rev-vdW-DF2 predicts that La2GeI2 in R-3m has a cell volume per atom of 37.1 Å³ per atom. In experiments on La2GeI2 (R-3m), the volume is 37.51 Å³/atom (diffraction).

r²SCAN+rVV10 gives CsLaS₂ in No. 166 a crystallographic density Dx of 4.32 g/cm^3, a decomposition energy (negative if stable) of -128 meV per atom and an energy of cohesion of 4.98 eV/atom.

r²SCAN+rVV10 predicts that InSe (indium monoselenide) in No. 12 has an average electron effective mass of 0.19 mₑ. In the lab, InSe (phase not stated) shows an electron mass of 0.143 m_e.

a learned potential, which relaxed it where DFT didn't gives Ta₄IrSi₃ in No. 140 a volume after relaxation with a machine-learning potential only of 15.30 Å³ per atom, a formation energy from geometry optimization with a machine learning interatomic potential alone of -0.645 eV/atom and an energy relative to competing phases after MLIP-only relaxation of 74 meV per atom.